DFT results

Crystal  Symmetry  System  Method  Result  experimental value
As₈S₁₄  No. 2  -  r2SCAN+D4  net spin moment 0.0 μB per atom  -
AuCd₃CsTe₄  No. 119  -  r2SCAN+rVV10  ρ 5.95 g/cm^3; cohesive energy of the solid 2.59 eV/atom  -
elpasolite Cs₂F₆NaY  -  -  r2SCAN0  volume per atom 18 A^3/atom  -
F₆LiMgNi  No. 35  -  r2SCAN+U  heat of formation -2.8 eV/atom  -
Se₂W  No. 187  -  HSE  computed Eg 1.9 eV  Se2W (P-6m2): optical gap = 1.74 eV (film, 1 layer, 0 K, photoluminescence of the neutral exciton)
MnTcO3  R32  -  r2SCAN+U  volume per atom 11 A^3/atom  -
inverse perovskite BaF₃Li  -  start: r²SCAN  GW (G0W0@r2SCAN)  computed Eg 10.9 eV  optical gap = 10.08 eV (single crystal, VUV absorption edge)
tetragonal perovskite O₃RbTa  No. 99  -  r²SCAN  net spin moment 0.0 μB per atom  -
orthorhombic SeSn  No. 62  -  GGA-PBE  computed Eg 0.6 eV  band gap = 0.9 eV (Pnma, indirect)
Co3Fe9O16  P2  -  r2SCAN+U  heat of formation -1.6 eV/atom  -
F₇Mn₂  No. 2  -  r2SCAN+rVV10  ρ 3.84 g/cm^3; decomposition energy ΔEd (compound minus competing phases) -8 meV per atom; cohesive energy of the solid 4.18 eV/atom  -
FeN  No. 216  -  r²SCAN  heat of formation -0.1 eV/atom  -
LiP₇Sr  No. 198  -  r2SCANh  heat of formation -0.5 eV/atom  -
B₂BaF₂O₃  No. 30  -  r²SCAN  volume per atom 11 A^3/atom  -
NiTa4Se3  Pmc21  -  r2SCAN+rVV10  volume per atom 20 A^3/atom  -
CuSiY  No. 189  -  GGA-PBE  heat of formation -0.6 eV/atom  -
B₄EuOs₂Re₂  No. 81  -  r²SCAN  bulk modulus 258 GPa  -
O₄Tl₂U  No. 55  -  r²SCAN  shear modulus μ 18 GPa; Young's modulus E 46 GPa  -
CeMg8Zn  Cm  -  r²SCAN  volume per atom 22 A^3/atom  -
Tl2BrCl  R-3m  -  DD-RSH-CAM with spin-orbit coupling  computed DD-RSH-CAM minimum direct gap minus fundamental gap 0.00 eV  -
BBa₂CaN₃  No. 123  -  r²SCAN  ρ 4.59 g/cm^3; cohesive energy of the solid 4.83 eV/atom  -
AsPdU  No. 194  -  the free ion's multiplets  free-ion μ_eff of the f ion at 300 K 3.8 Bohr magnetons  -
Pb6Te5I2  C2/m  -  GGA-PBEsol  volume per atom 36 A^3/atom  -
vacancy-ordered double perovskite Cs₂I₆Te  -  -  HSE  computed Eg 1.7 eV  optical gap = 1.59 eV (approximate, UV-visible diffuse reflectance)
CCrMo  No. 33  -  r²SCAN  bulk modulus 223 GPa  -
CrF₆PtRb  No. 216  -  r²SCAN  volume per atom 16 A^3/atom  -
GaLiMo₂O₈  No. 2  -  GGA-PBEsol  net spin moment 0.0 μB per atom  -
ScRe2  P63/mmc  -  GGA-PBE  computed Eg 0.0 eV  band gap = 0 eV (MgZn2 type, a metal, no gap)
Co₄LaMg  No. 216  -  GGA-PBE  net spin moment 0.8 μB per atom  -
MnS₄Zn₃  No. 26  -  r²SCAN  volume per atom 20 A^3/atom  -
YFe3Co2  P6/mmm  -  GGA-PBE  heat of formation -0.1 eV/atom  -
alpha-MnNaO₂  -  -  constrained RPA (on PBEsol's bands without spin)  constrained-RPA on-site interaction U for the frontier d manifold 4.5 eV; cRPA Hund's coupling J for the frontier d bands 0.47 eV; U_cRPA/W for the frontier d states 2.13; interionic electron-transfer cost normalised to the hopping-induced spread of the orbitals 3.63  -